First-principles data

Within LAK, Zn$_{3}$InAlO$_{6}$ in R3m, #160 (+1% biaxial strain parallel to (0001)) is found to have a volume of 12 Å³ per atom. Within revPBE, Na$_{2}$SiO$_{3}$ in Cmc2$_{1}$, #36 (biaxially strained by +2.4% in the (010) plane, cell otherwise fixed) is found to have a mean electron effective mass of 0.48 electron masses. Within LDA, La2ScAlO6 in P4/mmm is found to have a calculated smallest direct gap of 2.854 eV. Within PBE, Be3ZnO4 in Amm2 is found to have a bulk modulus of 168 GPa. Within HSE06@PBE, rutile MgF$_{2}$ (+1% biaxial strain parallel to (001)) is found to have a calculated smallest direct gap of 9.034 eV. Experiment gives unstrained MgF2 (P42/mnm) a band gap of 12.4 eV (reflectance). Mn$_{2}$SeTe in P$\bar{4}$m2, #115 (in the Zn$_{2}$SeTe lattice) was studied in PBE (remark: doubtful), where its density of states within about 0.2 eV of the Fermi level equals 0.500 states/eV per atom. 1H-CaAlSi (biaxially strained by +1.5% in the (0001) plane, cell otherwise fixed) was studied in PBE, where its lowest optical phonon at the zone centre (negative if imaginary) equals 106.8 cm⁻¹. BaSrRu$_{2}$O$_{6}$ in Imm2, #44 (+1.5% uniaxial strain parallel to [010]) was studied in PBEsol, where its net magnetic moment equals 0.3 μB per atom. Within PBE, rock-salt TaC in Fm-3m (-1.5% uniaxial strain along [001]) is found to have a density of states within about 0.2 eV of the Fermi level of 0.310 states/eV per atom, a mean Fermi velocity of 9.669 10⁵ m/s, an energy relative to the unstrained cell of 6.251 meV/atom and a uniaxial stress, positive in tension of -12.28 GPa. Within PET-OMat-S (machine-learned potential), MnFeCoNi in Pmm2, #25 (biaxially strained by +1.6% in the (001) plane, cell otherwise fixed) is found to have an energy relative to the unstrained cell of 5.644 meV/atom and a mean in-plane stress, positive in tension of 5.348 GPa. Within LAK, Ti$_{6}$VC$_{2}$N$_{5}$ in R3m, #160 (+1.5% biaxial strain parallel to (0001)) is found to have a density of states within about 0.4 eV of the Fermi level of 0.407 states/eV per atom, an energy relative to the unstrained cell of 7.915 meV/atom and a mean in-plane stress, positive in tension of 8.461 GPa. Within LDA, Ca3Al2N4 in C2/c (+2% uniaxial strain along [001]) is found to have a calculated smallest direct gap of 2.548 eV.